Calculated properties

crystal  space group  case  method  result  experiment
tetragonal pentamolybdenum trisilicide  -  -  r2SCAN meta-GGA  net spin moment 0.00 μ_B/atom  -
hexagonal VW₃C₃  P6₃mc  spin polarization neglected  r2SCAN meta-GGA  calculated density 13.95 g/cm³; atomization energy per atom 7.49 eV/atom; N(EF) 0.31 per eV per atom  -
cubic Y₂CrTe₄  Fd3̄m  -  DFT (PBE)  formation enthalpy -0.92 eV/atom  -
orthorhombic CoPd₂  Immm  -  DFT (PBE)  E_AFM − EFM at the same geometry 116.2 meV per magnetic atom; Δ(E_↑↓ − E_↑↑) per 1% increase in cell volume -1.13 meV per magnetic atom; relative volume difference between parallel and antiparallel spin alignments (parallel minus antiparallel) -0.24 %; local moment size ratio mFM/m_AFM 1.15  -
orthorhombic Mn₄Fe₂Si₃  Amm2  -  r2SCAN meta-GGA  calculated band gap 0.00 eV  -
hexagonal CaNi₃Cu₂  P6/mmm  -  r2SCAN meta-GGA  volume 13.8 Å3/atom  -
cubic CaZnSn  F4̄3m  -  r2SCAN meta-GGA  volume 24.6 Å3/atom  CaZnSn (P63mc): volume = 23.86 Å³/atom (diffraction)
K3NaTh2O6  C2/c  -  r2SCAN meta-GGA  formation enthalpy -2.82 eV/atom  -
hexagonal ThNiSi  P6₃/mmc  spin polarization neglected  r2SCAN meta-GGA  formation enthalpy -0.81 eV/atom  -
triclinic Hf₂SbS₅Br  P1  -  DFT (PBE)  calculated density 3.77 g/cm³; energy above the convex hull of competing phases 24 meV per atom; atomization energy per atom 4.75 eV/atom  -
tetragonal RbMnSb  P4/nmm  -  r2SCAN+rVV10  net spin moment 0.00 μ_B/atom  -
Ra2Cu3O4Br2  I4/mmm  -  r2SCAN meta-GGA  formation enthalpy -1.61 eV/atom  -
LiMn2AgAs2  P4222  -  r2SCAN meta-GGA  maximum local magnetic moment 4.15 Bohr magnetons; saturation magnetization 0.00 T; energy by which FM order is favored over the best competing order -307 meV per magnetic atom  -
rhombohedral CsLaCd₂S₄  R3̄m  -  r2SCAN+rVV10  formation enthalpy -1.45 eV/atom  -
rhombohedral TlNi₂Se₃  R3̄m  -  DFT (PBE)  volume 22.6 Å3/atom  -
trigonal K₃Bi₂Br₉  P321  -  r2SCAN+rVV10  formation enthalpy -1.30 eV/atom  -
orthorhombic Fe₂InSn₃  Fmm2  -  DFT (PBE)  calculated density 8.39 g/cm³; energy above the convex hull of competing phases 37 meV per atom; atomization energy per atom 3.57 eV/atom; N(EF) 0.67 per eV per atom  -
cubic CeAuSn  F4̄3m  -  r2SCAN meta-GGA  calculated density 9.22 g/cm³; energy above the convex hull of competing phases 8 meV per atom; atomization energy per atom 4.44 eV/atom  -
monoclinic Fr₃AlCl₆  P2₁/m  -  DD-RSH-CAM with spin-orbit coupling  calculated minimum direct energy gap less the fundamental gap with the dielectric-dependent range-separated hybrid DD-RSH-CAM 0.02 eV  -
trigonal boron fluoride oxide  P3m1  -  r2SCAN+rVV10  net spin moment 0.00 μ_B/atom  -
Pa5Bi3  P63/mcm  -  r2SCAN+rVV10  maximum local magnetic moment 1.09 Bohr magnetons; saturation magnetization 0.36 T; abs((N_↑ − N_↓)/(N_↑ + N_↓)) at EF 33 %; energy by which FM order is favored over the best competing order 17 meV per magnetic atom  -
orthorhombic lithium orthoplumbate  Cmcm  -  DFT (PBE)  formation enthalpy -1.60 eV/atom  -
PbSe  P63/mmc  -  r2SCAN+rVV10  volume 29.2 Å3/atom  PbSe (Fm-3m): volume = 28.45 Å³/atom (120 K, diffraction)
rhombohedral K₃P₇  R3c  -  HSE06 hybrid DFT  formation enthalpy -0.45 eV/atom  -
orthorhombic Cs₂NiFeO₄  Cmc2₁  -  r2SCAN+U  formation enthalpy -1.47 eV/atom  -
rhombohedral Zr₂HgS  R3̄m  -  HSE06 hybrid DFT  calculated band gap 0.00 eV  -
tetragonal SrHgF₄  I4₁/amd  -  r2SCAN+rVV10  modulus of rigidity 15 GPa; elastic modulus 44 GPa  -
Cs5PtAu3  Aea2  -  HSE06 hybrid DFT  calculated band gap 1.92 eV  -
LiBO2  Cmc21  -  r2SCAN meta-GGA  net spin moment 0.00 μ_B/atom  -
monoclinic Sr₂CoO₃Cl  P2/c  -  r2SCAN+U  calculated band gap 1.46 eV  -
rhombohedral RbLu₃O₅  R3m  -  r2SCAN+rVV10  formation enthalpy -3.42 eV/atom  -
tetragonal MnPdAu  I4mm  -  r2SCAN meta-GGA  formation enthalpy -0.38 eV/atom  -